Simulation summary

Task: estimate the r²SCAN+rVV10 result for W2Mo4CoRu3 in Amm2.
Answer: N(E) within ~0.4 eV of E_F 0.744 states/eV per atom, spin polarization near the Fermi level -17.71 % and largest local spin magnetic moment μ_spin 1.923 μ_B

Q: What does LAK give for MgZnIn2F6 in Fm-3m?
A: The computed band gap E_g is 3.04 eV.

Q: What does BLYP give for CsYSe2 in P-3m1?
A: The volume is 35.1 A^3/atom.

Q: What does DFT-LDA give for CaZnBr2 in R-3m (remark: doubtful: it relaxed to a cell whose proportions differ from the given one's by over 8%; without LO-TO splitting)?
A: The highest-frequency Γ mode without LO–TO splitting is 248 cm⁻¹.

Q: What does vdW-DF2 give for In4Al2As3Sb3 in P3m1?
A: The computed band gap E_g is 0.00 eV.

Q: What does DFT (r2SCAN) give for AlB2-type ScB2 in P6/mmm (+1.6% (0001) biaxial strain, out-of-plane dimension fixed)?
A: The lowest optical-branch frequency at the BZ center (negative for an imaginary mode) is 399.4 cm⁻¹.

Task: estimate the PET-OMat-S (machine-learned potential) result for Nb4GaGeC2 in P-6m2 (remark: without LO-TO splitting).
Answer: highest-frequency Γ mode without LO–TO splitting 625 cm⁻¹

Task: estimate the r²SCAN+SOC result for FrCdCl3 in P63/mmc.
Answer: electron band mass 0.40 m0

Task: estimate the DFT (r2SCAN) result for Sr2H3F in Pn-3m.
Answer: volume 16.5 A^3/atom

Task: estimate the hybrid DFT (HSE06) result for Cs2CdGeS4 in I-4.
Answer: computed lowest direct bandgap 3.244 eV, direction-averaged hole mass m_h (harmonic mean) 1.626 m0, polycrystalline shear modulus in the Voigt-Reuss-Hill approximation 10.51 GPa, E_VRH 27.96 GPa, elastic stiffness coefficient c11 57.96 GPa and elastic stiffness coefficient c12 23.59 GPa

Task: estimate the hybrid DFT (HSE06) result for Pb2LaNbO6 in I4/m (on the lattice of Ba2LaNbO6).
Answer: computed lowest direct bandgap 2.983 eV

Task: estimate the hybrid DFT (HSE06) result for AgCu2AuSn2 in I4mm.
Answer: volume 18.4 A^3/atom

Measurements on Na3P (P63/mmc) find a volume of 23.32 Å³/atom (165 K, diffraction).
Task: estimate the DFT-LDA result for Na3As-type Na3P.
Answer: volume 21.8 A^3/atom

Q: What does PET-MAD-S 1.6 (machine-learned potential) give for BeZnSe2 in Pmc21?
A: The mean κ_lat (T = 300 K) is 18.36 W/m·K and the average lattice thermal conductivity of the isotopically pure crystal at room temperature is 20.04 W/m·K.

Q: What does hybrid DFT (HSE06) give for BaLaCu2Ge2 in P4mm?
A: The elastic stiffness coefficient c33 is 43.08 GPa, the elastic stiffness coefficient c44 is 22.76 GPa, the Poisson's ratio (Hill) is 0.232, the longitudinal wave speed c_L in a polycrystal is 3.472 km/s, the speed of sound (shear waves, polycrystal) is 2.051 km/s and the elastic-constant Debye temperature T_D is 234.9 K.

Task: estimate the hybrid DFT (HSE06) result for SnZnSe2 in R3m (remark: doubtful: it includes the strain energy of another functional's geometry).
Answer: enthalpy of formation -0.50 eV per atom